DFT results

compound & symmetry & theory & ΔE$_{f}$ [eV per atom] & observed \\
\hline
Al$_{4}$As$_{2}$S$_{3}$ & Cmc2$_{1}$ & r2SCAN+rVV10 & -0.9 & - \\
BaSr3Ti2Ge2O12 & P4/mmm & r2SCAN+rVV10 & -3.0 & - \\
radium lutetium tantalum oxide (Ra$_{2}$LuTaO$_{6}$) & R$\bar{3}$m & PBE0 & -3.2 & - \\
PdIn intermetallic & P2$_{1}$3 & r2SCAN+rVV10 & -0.6 & PdIn (Pm-3m): formation enthalpy = -122.8 kJ/mol (powder, 320 K, liquid-tin solution calorimetry) \\
bismuth vanadium oxide (BiVO$_{4}$) & P2$_{1}$/c & r2SCAN+U & -2.0 & - \\
titanium beryllium boride (TiBeB) & P6$_{3}$/mmc & r²SCAN & -0.6 & - \\
indium aluminum nitride (InAl$_{4}$N$_{5}$) & I$\bar{4}$m2 & r²SCAN & -1.3 & - \\
TiOF & P4/mmm & r²SCAN & -3.4 & - \\
Tb4FeCr3O12 & P21/c & r2SCAN+rVV10 & -3.2 & - \\
Fe3Pd2 & P4/mmm & r²SCAN & -0.1 & - \\
barium dysprosium gold selenide (BaDyAuSe$_{3}$) & Cmcm & r2SCAN+rVV10 & -1.8 & - \\
NiCr2O7 & P21 & r2SCAN+U & -1.5 & - \\